1. rock-salt YN in Fm-3m, -1.5% uniaxial strain along [110]: PBEsol average volume per atom 14.2 A^3/atom; vs lab value: unstrained YN (Fm-3m): volume = 14.50 Å³/atom (diffraction)
2. In3GaP4 in Cm, +1% uniaxial strain along [001]: PET-MAD-S 1.6 (machine-learned potential) average volume per atom 24.4 A^3/atom
3. Ti₂Si₃C₅ in R3m, +2.4% (0001) biaxial strain: r2SCAN average volume per atom 11.8 A^3/atom
4. rock-salt NaI, at 1 GPa: PW91 average volume per atom 32.8 A^3/atom; vs lab value: NaI (Fm-3m) at ambient pressure: volume = 33.90 Å³/atom (diffraction)
5. Cd4HgS5 in P3m1, -0.8% uniaxial strain along [0001]: PET-OMAD-S (machine-learned potential) average volume per atom 24.8 A^3/atom
6. NiTa₂O₆ in P4₂/mnm, ferromagnetic order: LDA average volume per atom 10.9 A^3/atom; vs lab value: NiTa2O6 (P42/mnm): volume = 11.33 Å³/atom (diffraction)
7. SnGeSi₁₄ in P4̄2m, -4.5% [100] uniaxial strain: PET-MAD-S 1.6 (machine-learned potential) average volume per atom 20.8 A^3/atom
8. Sr₂CuO₃ in Immm, -1.5% [010] uniaxial strain: r2SCAN average volume per atom 14.5 A^3/atom; vs lab value: unstrained Sr2CuO3 (Immm): volume = 14.54 Å³/atom (diffraction)
9. AgAlSSe in R3m, -3% (0001) biaxial strain: PET-OMAD-S+D3(BJ) (machine-learned potential) average volume per atom 21.6 A^3/atom
10. LaYAl2O6 in I-42m, at 12 GPa: SevenNet-0 (machine-learned potential) average volume per atom 10.1 A^3/atom
11. HfCl₃ in P6₃/mcm, at 0.5 GPa: PBE+D3(BJ) average volume per atom 24.7 A^3/atom
12. MgPbAs₂ in P3m1: PBEsol+D3 average volume per atom 28.0 A^3/atom